Computed values

BiSbS$_3$ (C2/m, no. 12) by HSE06+D3 => volume 26.1 Å³ per atom
C$_2$Cl$_2$FNS (P2$_1$2$_1$2$_1$, no. 19), +3.6% equibiaxial strain in (001), other strain components zero by r2SCAN+rVV10 => energy relative to the unstrained cell 2.869 meV/atom, mean in-plane stress, positive in tension 0.574 GPa
Tl$_2$VI$_5$Br (I4mm, no. 107), at the lattice parameters of Cs$_2$VI$_5$Br by PBEsol (remark: doubtful: it relaxed to a cell whose proportions differ from the given one's by over 8%) => net moment 0.11 μB per atom
Gd$_3$S$_2$F$_4$ (I4/mmm, no. 139), +1.5% uniaxial strain parallel to [001] by r²SCAN => net moment 2.29 μB per atom
K$_2$SnHfSe$_4$ (Imma, no. 74) by PET-OMat-S (machine-learned potential) => bulk modulus 36 GPa
D022 NbAl$_3$ by r²SCAN => lattice constant a 3.834 Å, lattice constant c 8.578 Å, density 4.579 g/cm³, mean distance to the nearest neighbour 2.711 Å, shortest distance from Al to its first shell of neighbours 2.711 Å, longest distance from Al to its first shell of neighbours 2.876 Å [experiment: a = 3.842, c = 8.604 Å (D0_22, polycrystal, about 0.6 at.% Ni dissolved, X-ray diffraction); NbAl3 (tetragonal, I4/mmm): density = 4.46 g/cm³ (theoretical density)]
SrCu$_2$GeS$_4$ (P3$_2$21, no. 154) by r²SCAN => onset of strong absorption (10 per μm) 2.225 eV, reflectance at 589 nm 28.35 %, refractive index at 589 nm 3.242, refractive index at 193 nm 2.247, extinction coefficient at 193 nm 1.332
Zr$_2$B$_3$ (Cmcm, no. 63), [001] axis strained by +2%, remaining dimensions unchanged by PBEsol => density of states within about 0.2 eV of the Fermi level 0.402 states/eV per atom, energy relative to the unstrained cell 6.890 meV/atom, uniaxial stress, positive in tension 9.599 GPa
Ag$_2$SnBiTe$_4$ (Imma, no. 74), ordered, space group Imma, 46% unlike pairs by WC (remark: doubtful: it includes the strain energy of another functional's geometry) => energy of formation -0.13 eV per atom
AgCuAuI$_2$Br$_2$ (Aem2, no. 39) by r²SCAN => density 6.055 g/cm³, mean distance to the nearest neighbour 2.543 Å, lattice constant a 8.548 Å, lattice constant b 8.455 Å, lattice constant c 11.87 Å
Ti$_3$IrNi$_3$Si$_5$ (R3m, no. 160) by r²SCAN => lattice constant a 3.894 Å, lattice constant c 40.35 Å, density 6.131 g/cm³, mean distance to the nearest neighbour 2.374 Å, shortest distance from Si to its first shell of neighbours 2.310 Å, longest distance from Si to its first shell of neighbours 3.001 Å
D0a NbPt$_3$, ε$_{biax}$ = +1% in the (100) plane by r²SCAN => lattice constant a 4.551 Å, lattice constant b 5.628 Å, lattice constant c 4.948 Å, density 17.77 g/cm³, mean distance to the nearest neighbour 2.784 Å, shortest distance from Pt to its first shell of neighbours 2.764 Å [experiment: NbPt3 (Pmmn): a = 4.564, b = 5.534 Å (cell quoted from ICSD 645212, on the paper's own axes)]
FeRuAu$_2$O$_8$ (I$\bar{4}$, no. 82) by SevenNet-0 (machine-learned potential) (remark: doubtful: it relaxed to a cell whose proportions differ from the given one's by over 8%) => volume 11.5 Å³ per atom
PuIn$_2$ (Cmmm, no. 65), ε$_{biax}$ = +1.5% in the (100) plane by TASK (remark: not the ground state) => net moment 0.00 μB per atom
rhombohedral AgBiSe$_2$, pressure: 1.5 GPa by LDA (remark: doubtful: the gap is so narrow that the bands may be crossed or inverted) => theoretical smallest direct gap 0.845 eV
Zr$_2$Pd$_7$ (C2/m, no. 12), at the lattice parameters of Zr$_2$Ni$_7$ by PBEsol => density of states within about 0.2 eV of the Fermi level 0.551 states/eV per atom
NaCdAsO$_4$ (I$\bar{4}$, no. 82) by MVS => theoretical band gap 3.34 eV
1T-NbTe$_2$ (P$\bar{3}$m1, no. 164), -1.6% uniaxial strain parallel to [11$\bar{2}$0] by TASK => density of states within about 0.2 eV of the Fermi level 0.579 states/eV per atom, mean Fermi velocity 4.910 10⁵ m/s
V$_2$MoWS$_8$ (Pmm2, no. 25) by PET-OMAD-S (machine-learned potential) (remark: doubtful: it includes the strain energy of another functional's geometry) => energy of formation -0.97 eV per atom
Hf$_2$WSi$_2$Ge (Cmmm, no. 65) by r²SCAN => volume 16.5 Å³ per atom
Ti$_5$Ag$_3$ (P4/mmm, no. 123) by HSE06 (remark: doubtful) => energy of formation -0.01 eV per atom
ThCu$_2$Sb$_2$ (P$\bar{3}$m1, no. 164), ε$_{biax}$ = +0.75% in the (0001) plane by PBEsol => density of states within about 0.2 eV of the Fermi level 0.174 states/eV per atom, energy relative to the unstrained cell 1.471 meV/atom, mean in-plane stress, positive in tension 1.427 GPa
CdAlCl$_5$ (Immm, no. 71) by HSE06 => volume 25.0 Å³ per atom
CaLiGa$_3$ (I$\bar{4}$m2, no. 119), at the lattice parameters of CaZnGa$_3$ by PBEsol => density of states within about 0.2 eV of the Fermi level 0.350 states/eV per atom, shear modulus (Hill average) 35.74 GPa, Young's modulus (Hill average) 88.12 GPa, elastic constant C11 101.5 GPa, elastic constant C12 19.98 GPa, elastic constant C13 38.23 GPa
cubic inverse perovskite Ca$_3$GeO, pressure: 1 GPa by HSE06 => volume 20.7 Å³ per atom [experiment: Ca3GeO (Pm-3m) at ambient pressure: volume = 21.14 Å³/atom (diffraction)]
CdY (Pm-3m) by PBEsol => density of states within about 0.2 eV of the Fermi level 1.130 states/eV per atom, mean Fermi velocity 3.091 10⁵ m/s, shear modulus (Hill average) 29.62 GPa, Young's modulus (Hill average) 77.07 GPa, elastic constant C11 84.18 GPa, elastic constant C12 54.80 GPa
MnAl (P4/mmm, no. 123), -2.25% uniaxial strain parallel to [001] by MS-PBEl => density of states within about 0.2 eV of the Fermi level 0.484 states/eV per atom, mean Fermi velocity 5.026 10⁵ m/s, spin polarisation near the Fermi level -41.61 %, largest spin moment on one atom 2.534 μB, energy relative to the unstrained cell 3.612 meV/atom, uniaxial stress, positive in tension -3.156 GPa [experiment: unstrained MnAl (τ, P4/mmm): ordered moment = 1.94 μB (for Mn)]
Na$_2$AuCoO$_4$ (Pm, no. 6), pressure: 4 GPa by r²SCAN => largest spin moment on one atom 1.582 μB
Pd3Co2In2 (C2/m), -3% biaxial strain in the (100) plane by MVS (remark: doubtful: the average over energy may be far from the value at the Fermi level itself, and can even change the other way) => density of states within about 0.2 eV of the Fermi level 0.748 states/eV per atom
TaNbW$_6$ (Cmmm, no. 65) by PBEsol (remark: doubtful: it relaxed to a cell whose proportions differ from the given one's by over 8%) => density of states within about 0.4 eV of the Fermi level 0.402 states/eV per atom, energy relative to the P4/mmm order -0.032 meV/atom
Ta3Co7FeAl (P3m1) by SOGGA => density of states within about 0.4 eV of the Fermi level 1.185 states/eV per atom, spin polarisation near the Fermi level -5.93 %, largest spin moment on one atom 1.080 μB
RbFeO6I (P312), at 5 GPa by SCAN => largest spin moment on one atom 1.651 μB